First-principles data

With DFT (PBEsol), we obtain for TiCu [P-6m2] (at 7.5 GPa) an a of 2.594 angstrom, a c-axis length of 4.471 angstrom, a mass per unit volume of 7.103 g/cm3 and an average nearest-neighbor distance ⟨dNN⟩ of 2.594 angstrom. Experimentally, TiCu (amorphous) at ambient pressure has a density of 6.25 g/cm³.
Calculations on Hf5CrRu10B4 [P4/m] with DFT (PBE) yield an a of 9.396 angstrom and a c-axis length of 3.088 angstrom.
With DFT (PBE), we obtain for C54 TiSi2 [Fddd] (-0.8% biaxial strain in the (010) plane) an a of 4.768 angstrom, a b-axis length of 8.278 angstrom, a c-axis length of 8.488 angstrom, a mass per unit volume of 4.125 g/cm3, an average nearest-neighbor distance ⟨dNN⟩ of 2.523 angstrom and a shortest Ti–X distance (X in the first shell) of 2.538 angstrom. Experimentally, TiSi2 (Fddd) has a = 4.8, b = 8.268, c = 8.552 Å (diffraction, on the paper's own axes). Experimentally, unstrained TiSi2 (orthorhombic, Fddd) has a density of 4.13 g/cm³ (X-ray density).
Calculations on NaLaSn2O6 [I-42m, tetragonal] ((110) in-plane biaxial strain of +1%) with DFT (PBEsol) yield an a of 5.612 angstrom, a c-axis length of 8.284 angstrom, a mass per unit volume of 6.305 g/cm3, an average nearest-neighbor distance ⟨dNN⟩ of 2.150 angstrom, a shortest Na–X distance (X in the first shell) of 2.598 angstrom and a maximum first-shell bond length around sodium of 2.806 angstrom.
With PBE+U, we obtain for Tl2FeCrF7 [Imma, orthorhombic] an a of 7.721 angstrom, a b-axis length of 11.27 angstrom and a c-axis length of 8.398 angstrom.
With DFT (PBEsol), we obtain for BaSrZr2O6 [Pmm2] (-1% uniaxial strain along [100]) an a of 4.114 angstrom, a b-axis length of 8.320 angstrom, a c-axis length of 4.185 angstrom, a mass per unit volume of 5.835 g/cm3, an average nearest-neighbor distance ⟨dNN⟩ of 2.204 angstrom and a shortest Sr–X distance (X in the first shell) of 2.713 angstrom.
With PBE+U, we obtain for MgAg2CrF7 [Imma] an a of 7.393 angstrom, a b-axis length of 10.44 angstrom and a c-axis length of 7.841 angstrom. Experimentally, it has a = 7.275, b = 10.313, c = 7.706 Å (powder, on the paper's own axes).
With DFT (PBEsol), we obtain for MgBeO2 [P3m1] an a of 3.006 angstrom, a c-axis length of 4.817 angstrom, a mass per unit volume of 2.877 g/cm3, an average nearest-neighbor distance ⟨dNN⟩ of 1.718 angstrom, a shortest Be–X distance (X in the first shell) of 1.588 angstrom and a maximum first-shell bond length around beryllium of 1.588 angstrom.
With PBE+D3(BJ), we obtain for WVS2Se2 [P3m1] (+1% biaxial strain in the (0001) plane) an a of 3.248 angstrom, a c-axis length of 12.18 angstrom, a mass per unit volume of 6.817 g/cm3, an average nearest-neighbor distance ⟨dNN⟩ of 2.427 angstrom, a shortest W–X distance (X in the first shell) of 2.416 angstrom and a maximum first-shell bond length around tungsten of 2.538 angstrom.
With DFT (PBE), we obtain for Ti3VC2N2 [R-3m, rhombohedral] an a of 3.003 angstrom, a c-axis length of 29.42 angstrom, a mass per unit volume of 5.345 g/cm3, an average nearest-neighbor distance ⟨dNN⟩ of 2.112 angstrom, a shortest C–X distance (X in the first shell) of 2.099 angstrom and a maximum first-shell bond length around carbon of 2.118 angstrom.
Calculations on PbSnSSe [R3m, rhombohedral] (external pressure of 3 GPa) with DFT (PBEsol) yield an a of 4.124 angstrom, a c-axis length of 20.19 angstrom, a mass per unit volume of 7.320 g/cm3, an average nearest-neighbor distance ⟨dNN⟩ of 2.878 angstrom, a shortest Sn–X distance (X in the first shell) of 2.836 angstrom and a maximum first-shell bond length around tin of 2.923 angstrom.
Calculations on SrAuSi3 [I4mm, tetragonal] ((001) in-plane biaxial strain of +2.25%) with DFT (PBEsol) yield an a of 4.478 angstrom, a c-axis length of 9.697 angstrom, a mass per unit volume of 6.298 g/cm3, an average nearest-neighbor distance ⟨dNN⟩ of 2.659 angstrom, a shortest Si–X distance (X in the first shell) of 2.496 angstrom and a maximum first-shell bond length around silicon of 2.537 angstrom. When unstrained SrAuSi3 (I4mm) is measured, a = 4.409, c = 9.947 Å.
Calculations on La2Pd2Pb [P4/mbm, tetragonal] with DFT (PBEsol) yield an a of 7.955 angstrom, a c-axis length of 3.844 angstrom, a mass per unit volume of 9.528 g/cm3 and an average nearest-neighbor distance ⟨dNN⟩ of 2.925 angstrom. When La2Pd2Pb (P4/mbm) is measured, a = 7.951, c = 3.934 Å (diffraction).
Calculations on β-FeB [Pnma, orthorhombic] ((001) in-plane biaxial strain of +2.4%) with DFT (PBE) yield an a of 5.540 angstrom, a b-axis length of 3.017 angstrom, a c-axis length of 3.928 angstrom, a mass per unit volume of 6.744 g/cm3, an average nearest-neighbor distance ⟨dNN⟩ of 1.967 angstrom and a shortest B–X distance (X in the first shell) of 1.812 angstrom. In experiments on FeB (Pnma), a = 5.51, b = 2.95, c = 4.06 Å (powder, room-temperature XRD, on the paper's own axes). In experiments on unstrained FeB (Pnma), the density is 6.75 g/cm³.
With DFT (PBEsol), we obtain for Ag2PbHfO4 [P-3m1, trigonal] an a of 3.438 angstrom, a c-axis length of 12.49 angstrom, a mass per unit volume of 8.641 g/cm3 and an average nearest-neighbor distance ⟨dNN⟩ of 2.094 angstrom.
Calculations on Sc2BiAlO6 [P-6m2] (at 16 GPa) with DFT-LDA yield an a of 3.445 angstrom, a mass per unit volume of 6.093 g/cm3, an average nearest-neighbor distance ⟨dNN⟩ of 1.972 angstrom and an avg. NN distance at the Bi site (5 neighbors) of 2.098 angstrom.